{"formula": "LiAuSe2", "sg": "C2/m", "case": "(10-1) facet", "xc": "r2SCAN+rVV10", "work function [eV]": 5.67}
{"formula": "Sr2NBr", "sg": "R-3m", "xc": "r²SCAN", "volume [Å³ per atom]": 24.5, "observed": "volume = 24.37 Å³/atom (diffraction)"}
{"formula": "Ca2LaSbO6", "sg": "P21", "case": "no spin", "xc": "r²SCAN", "density [g/cm³]": 5.31, "cohesive energy [eV/atom]": 5.69}
{"formula": "Mg3MoN4", "sg": "I-42m", "xc": "r²SCAN", "shear modulus [GPa]": 65, "Young's modulus [GPa]": 167}
{"formula": "Ni2RhP", "sg": "Cmcm", "case": "(130) facet, no spin", "xc": "r²SCAN", "surface energy [J/m²]": 1.85}
{"formula": "Nb5Ge4", "sg": "Pnma", "xc": "linear response in PBEsol", "electron-phonon coupling λ": 0.75}
{"formula": "rocksalt MnSe", "xc": "r²SCAN", "energy of formation [eV per atom]": -0.90, "observed": "formation enthalpy = -177.9 kJ/mol (α, 298.15 K, evaluated from high-temperature and solubility data)"}
{"formula": "LiVP2Se6", "sg": "C2", "xc": "r2SCAN+rVV10", "remark": "the magnetic order is undecided", "largest atomic moment [μB]": 1.80, "magnetisation [T]": 0.10, "lead of parallel spins over the best other order [meV per magnetic atom]": 0.0}